DFT results

Q: What does DFT (PBE) give for a free-standing 2D crystal of GaTe (biaxial strain ε∥ = +1.6%)?
A: The IP is 5.27 eV.

Task: estimate the DFT (PBE) result for Cd2SeTe [R-3m].
Answer: density 6.825 g cm⁻³, average distance from each atom to its closest neighbor 2.938 angstrom, lattice constant a 4.175 angstrom, cell length c 20.86 angstrom and average distance from the Cd site to its 6 nearest neighbors 2.974 angstrom

Q: What does HSE06@PBE give for Ga₂NCl [Pmn2₁, orthorhombic]?
A: The calculated band gap Eg is 2.61 eV.

Task: estimate the GLLB-SC result for wurtzite ZnSe [P63mc] (+3% biaxial strain in the (0001) plane, other dimensions held).
Answer: directional harmonic mean hole mass ⟨1/mh*⟩⁻¹ 0.272 m_e
In the lab, unstrained ZnSe (F-43m) shows a hole mass of 0.6 m_e (density-of-states).

Q: What does DFT (PBE) give for a free-standing 2D crystal of NbSe₂?
A: The work function φ is 5.54 eV.

Q: What does DFT (PBEsol) give for NiVAs2 [Pmn21] (+1.6% uniaxial strain along [100])?
A: The net magnetization is 0.22 μ_B/atom.

Task: estimate the DFT (r2SCAN) result for LaZn [Pm3̄m, cubic].
Answer: density of states within about 0.2 eV of the Fermi energy 1.008 states/eV per atom, average band velocity magnitude at EF 4.052 10⁵ m/s, Hill-averaged shear modulus GH 26.51 GPa, Young's modulus (Voigt–Reuss–Hill average) 67.44 GPa, elastic stiffness c11 72.03 GPa and elastic stiffness c12 37.99 GPa

Q: What does DFT (PBEsol) give for Si₂GeO₆ [C222, orthorhombic] (+2.25% isotropic strain within the (001) plane)?
A: The mean in-plane stress σ∥ (positive = tensile) is 2.595 GPa.

Q: What does DFT (PBE) give for ordered Ge₀.₁₂₅Si₀.₈₇₅ [P4̄3m, cubic] (+1% [111] uniaxial strain)?
A: The lattice constant a is 5.511 angstrom, the density is 2.671 g cm⁻³, the average distance from each atom to its closest neighbor is 2.379 angstrom, the shortest Ge–neighbor distance in the first coordination shell is 2.412 angstrom, the maximum first-shell bond length around germanium is 2.423 angstrom and the mean transverse normal strain is -0.161 %.

Q: What does DFT (PBEsol) give for A15 V3Ge [Pm-3n] (+1% uniaxial strain along [111])?
A: The density of states within about 0.2 eV of the Fermi energy is 1.525 states/eV per atom, the E(ε) − E(0) is 0.545 meV atom⁻¹ and the σ (uniaxial, tension positive) is 1.471 GPa.

Q: What does DFT (PBEsol) give for body-centered cubic Mg?
A: The volume is 22.4 A^3/atom.
In the lab, Mg (P63/mmc) shows a volume of 23.24 Å³/atom (diffraction).

Q: What does DFT (PBE) give for gamma′-Fe₄C (+2% isotropic strain within the (001) plane)?
A: The density of states at the Fermi energy is 1.144 states/eV per atom, the DOS spin polarization near EF is -73.06 %, the largest on-site spin moment is 3.084 μ_B, the E(ε) − E(0) is 8.749 meV atom⁻¹ and the mean in-plane stress σ∥ (positive = tensile) is 6.286 GPa.

Task: estimate the SCAN result for ScYGaN₃ [P3m1, trigonal].
Answer: calculated band gap Eg 1.21 eV

Q: What does HSE06@PBE give for ordered Hg₀.₂₅Zn₀.₇₅S [P4̄m2, tetragonal] (+2.4% equibiaxial strain in (001), other strain components zero)?
A: The calculated band gap Eg is 2.12 eV.

Task: estimate the optB86b-vdW result for SrNbSbS₆ [P312, trigonal].
Answer: volume 25.3 A^3/atom

Q: What does DFT (PBEsol) give for NiCu₇ [Fm3̄m, cubic] (+2% equibiaxial strain in (001), other strain components zero)?
A: The density of states within about 0.2 eV of the Fermi energy is 0.327 states/eV per atom and the mean in-plane stress σ∥ (positive = tensile) is 6.537 GPa.